Simulation summary

cubic LaAlO3 [Pm-3m], -1.5% uniaxial strain along [111] / GW (G0W0@PBE) / calculated smallest direct gap 4.683 eV [experiment: unstrained LaAlO3 (R-3c): band gap 5.6 eV (single crystal, optical measurement)]
Ti₂ZrHfO₈ [Pm], sheared by +3% between the [100] and [010] axes / GLLB-SC / calculated smallest direct gap 5.993 eV
AlBiO₃ [R3m], uniaxial strain ε = +0.75% along [112̄0] / GGA-PBEsol / calculated smallest direct gap 2.869 eV
Sc2S2Se [I-4m2] / WC / calculated smallest direct gap 0.518 eV
tetragonal yttrium oxychloride [P4/nmm], +3% (110) biaxial strain / rVV10 / calculated smallest direct gap 4.720 eV
LiInO₂ (lithium indium oxide) [P6₃/mmc], P = 4 GPa / WC / calculated smallest direct gap 1.954 eV
Zn₂MgO₃ [P3m1], P = 4 GPa / GGA-PBEsol / calculated smallest direct gap 1.236 eV [experiment: Zn2MgO3 (alloy, P63mc): band gap 3.99 eV (film, optical transmission)]
TiZrBa₂O₆ [Fm3̄m] / GGA-PBE / calculated smallest direct gap 2.306 eV
alpha-silicon nitride / HSE06@PBE / calculated smallest direct gap 6.165 eV [experiment: optical gap 5.6 eV (powder, diffuse reflectance edge)]
HfGeO₄ (hafnium germanate) [Cmmm], sheared by +5.4% between the [001] and [100] axes / HSEsol / calculated smallest direct gap 3.166 eV
TiSiO₄ (titanium orthosilicate) [Pmma], (001) plane strained biaxially by +2.25%, remaining dimensions unchanged / TPSS / calculated smallest direct gap 3.275 eV
CdPtH6 [R-3], at 6 GPa / HSE06@PBE / calculated smallest direct gap 3.050 eV
RuCa₂H₆ [Fm3̄m] / GW (G0W0@PBE) / calculated smallest direct gap 3.862 eV
AlGaB₂N₄ [P3m1] / GLLB-SC / calculated smallest direct gap 4.417 eV
MgSnN₂ (magnesium tin nitride) [P3m1] / HSEsol / calculated smallest direct gap 0.539 eV [experiment: MgSnN2 (alloy, Fm-3m): band gap 2.3 eV]
Al2PAs [R3m], -1.2% biaxial strain in the (0001) plane / GW (G0W0@PBE) / calculated smallest direct gap 2.934 eV
Cu2TeS4, sheet / GGA-PBEsol (remark: doubtful) / calculated smallest direct gap 0.231 eV
MgO (magnesia) [R3̄m], +1.5% (0001) biaxial strain / GGA-PBE / calculated smallest direct gap 3.787 eV [experiment: unstrained MgO (rock-salt, Fm-3m): band gap 7.8 eV (approximate)]
ordered CdTe₀.₇₅Se₀.₂₅ [P4̄3m] / r²SCAN / calculated smallest direct gap 0.938 eV
FeTeS [Pmn2₁] / r²SCAN / calculated smallest direct gap 0.825 eV
SnSe₂ (tin(IV) selenide), free-standing 2D crystal, cell parameters taken from PtSe₂ / GGA-PBE / calculated smallest direct gap 1.071 eV
Zn₅MgSe₆ [P3m1] / GGA-PBE / calculated smallest direct gap 1.553 eV
ordered Ge₀.₅Si₀.₅O₂ [P2₁/c] / GGA-PBEsol / calculated smallest direct gap 2.590 eV
MoWSeTe₃ [P3m1], -2.4% (0001) biaxial strain / GLLB-SC / calculated smallest direct gap 1.201 eV